DFT results

Within r2SCAN+D3(BJ), W₂ReS₄Se₂ (Cm) (pressure: 4 GPa) is found to have an atomic volume of 17.5 Å³/atom.

Within PBEsol, Ga6AlP6As (R3m) (at 2 GPa) is found to have an atomic volume of 20.0 Å³/atom.

Within r2SCAN, U₂NiZnSn₂ (P6̄m2) (biaxial ε∥ = +3%, (0001) plane) is found to have an atomic volume of 20.9 Å³/atom.

Within PBEsol, VMnGaC (P3̄m1) is found to have an atomic volume of 11.3 Å³/atom.

Within r2SCAN, BaScPd₂Sb₂ (P3̄m1) is found to have an atomic volume of 24.7 Å³/atom.

Measurements on Sc2Si2O7 (C2/m) find a volume of 11.47 Å³/atom (diffraction). pyrochlore Sc₂Si₂O₇ (Fd3̄m) was studied in r2SCAN, where its atomic volume equals 9.1 Å³/atom.

Within r2SCAN+rVV10, TiNi₆Ge (P4/mmm) is found to have an atomic volume of 11.1 Å³/atom.

Within r2SCAN-L, Sc₂PdSb₃ (P4̄m2) is found to have an atomic volume of 22.8 Å³/atom.

Nb₂C (P3̄m1) was studied in rev-vdW-DF2, where its atomic volume equals 14.0 Å³/atom.

Experimentally, unstrained C16H24Cl2N2O4 (P-1) has a volume of 8.71 Å³/atom (100 K, diffraction). Within HSE06+D3, C₁₆H₂₄Cl₂N₂O₄ (P1̄) (biaxial ε∥ = +1%, (001) plane) is found to have an atomic volume of 8.8 Å³/atom.

CoNi₅S₈ (F4̄3m) (uniaxial strain ε = +1.6% along [110]) was studied in r2SCAN, where its atomic volume equals 14.7 Å³/atom.

Within r2SCAN+D3(BJ), NbP6O12 (R-3) (-1.2% biaxial strain in the (0001) plane) is found to have an atomic volume of 14.0 Å³/atom.

Within PBEsol, AgCuHgGeTe₄ (C2) (I4̄-ordered) is found to have an atomic volume of 29.6 Å³/atom.

Y6NiGe2 (P-62m) (+2% biaxial strain in the (10-10) plane) was studied in r2SCAN, where its atomic volume equals 25.5 Å³/atom.

Cr₆FeCoB₄ (Amm2) (biaxial ε∥ = -1.6%, (001) plane) was studied in PET-OMat-S (machine-learned potential), where its atomic volume equals 9.0 Å³/atom.

Within r2SCAN+rVV10, Cu2Cr3VS8 (R-3m) is found to have an atomic volume of 16.9 Å³/atom.

Within MACE-MPA-0 (machine-learned potential), Y3Ni2Hg3 (P-62m) is found to have an atomic volume of 21.9 Å³/atom.

SrGa₄Ge₃ (P4/mmm) was studied in HSE06, where its atomic volume equals 22.0 Å³/atom.

Within BEEF-vdW, Au₂CuSb₄ (R3̄m) is found to have an atomic volume of 24.5 Å³/atom.

As measured, TaRh3 (Pm-3m) has a volume of 14.38 Å³/atom (diffraction). L12 TaRh₃ was studied in LDA, where its atomic volume equals 13.9 Å³/atom.

Within PBEsol, Ca2Au2Ag3 (C2/m) is found to have an atomic volume of 21.1 Å³/atom.

Within LDA, Ag₇In (Fmmm) is found to have an atomic volume of 16.5 Å³/atom.

Li₂MnCl₄ (I4̄2m) (biaxial ε∥ = +2.4%, (001) plane) was studied in MACE-MPA-0 (machine-learned potential), where its atomic volume equals 26.3 Å³/atom.

AgAu₈In₃ (R3m) was studied in PET-OMat-S (machine-learned potential), where its atomic volume equals 20.6 Å³/atom.